RbPbH2 (C2) | BEEF-vdW | hole mass (harmonic mean over directions) 1.200 m_e
Na2Li2Cl3Br (P4/mmm) | LDA | mean electronic relative permittivity 2.888 | long-wavelength refractive index (mean over directions) 1.700 | birefringence (extraordinary less ordinary index) -0.001
Ba2Sr2CuPdO4Se2 (I-4m2) | r²SCAN (remark: doubtful: the cell and its end members may not have kept one structure) | energy of mixing from BaSrCuO2Se and BaSrPdO2Se in the I4/mmm structure -1.839 meV/atom
LaAlF6 (Fm-3m) | r2SCAN+D3(BJ) | lowest optical phonon at the zone centre (negative if imaginary) -36.63 cm⁻¹ | mean electronic relative permittivity 1.906 | long-wavelength refractive index (mean over directions) 1.381 | birefringence (extraordinary less ordinary index) 0.000
LaAs2O4I (P4/mmm) | LDA | volume 15.7 Å³/atom
Zr3PdPt2Zn3In3 (Imm2) | HSE | volume 17.9 Å³/atom
CsLiNiF6 (P312) | r²SCAN (remark: doubtful) | hole mass (harmonic mean over directions) 7.482 m_e
Be2HgZn3Te6 (P3m1) | GGA-PBEsol | volume 27.0 Å³/atom
B20 iron monosilicide, +1% (001) biaxial strain | r²SCAN | energy relative to the unstrained cell 3.124 meV/atom | mean in-plane stress, positive in tension 4.732 GPa
TiAgZnAl (F-43m) | GGA-PBEsol | density of states within about 0.2 eV of the Fermi level 0.781 states/eV per atom | mean Fermi velocity 2.487 10⁵ m/s | shear modulus (Hill average) 30.48 GPa | Young's modulus (Hill average) 84.36 GPa | elastic constant C11 133.2 GPa | elastic constant C12 115.1 GPa
Ta8Co3C (P422) | r²SCAN | energy of formation -0.14 eV/atom
GeSnO4 (P2_1/c) | GGA-PBEsol | energy of formation -1.71 eV/atom
dimagnesium silicate (Mg2SiO4) (Fddd) | GGA-PBEsol | volume 10.5 Å³/atom; vs measured: Mg2SiO4 (Pnma): volume 10.34 Å³/atom (diffraction)
Ca2AlGa3Te8 (Pm) | r²SCAN | hole mass (harmonic mean over directions) 0.459 m_e | highest zone-centre vibration of the computed cell 330.2 cm⁻¹ | energy of mixing from CaAl2Te4 and CaGa2Te4 in the Cccm structure 0.649 meV/atom
MgHgS2 (R-3m), at 2 GPa | HSE | change in volume -4.360 %
PbGeSe2 (P4/nmm) | PBEsol+SOC (remark: doubtful: it includes the strain energy of another functional's geometry) | energy of formation -0.30 eV/atom
TaNbFe (Imma) | GGA-PBEsol | density of states within about 0.2 eV of the Fermi level 1.118 states/eV per atom
GeSi5C2 (P3m1) | LDA (remark: without LO-TO splitting) | top optical phonon 717 cm-1
AuBiTe2 (R-3m) | PET-MAD-S 1.6 (machine-learned potential) | volume 28.7 Å³/atom
InAlS2 (Ima2) | r2SCAN+D3(BJ) | mean electron mass 0.34 m_e
BaMgO2 (P4/nmm) | GGA-PBEsol | static permittivity 22.0
BaSr2CaSe4 (P2/m), -3% strain applied along the [100] axis | mBEEF | volume 31.3 Å³/atom
carborundum (SiC) (P-6m2), -2% strain applied along the [0001] axis | evGW0@r2SCAN | calculated smallest direct gap 2.772 eV; vs measured: unstrained SiC (cubic, F-43m): smallest direct gap 6.0 eV (300 K)
VPd (P4/mmm) | r²SCAN | energy of formation -0.19 eV/atom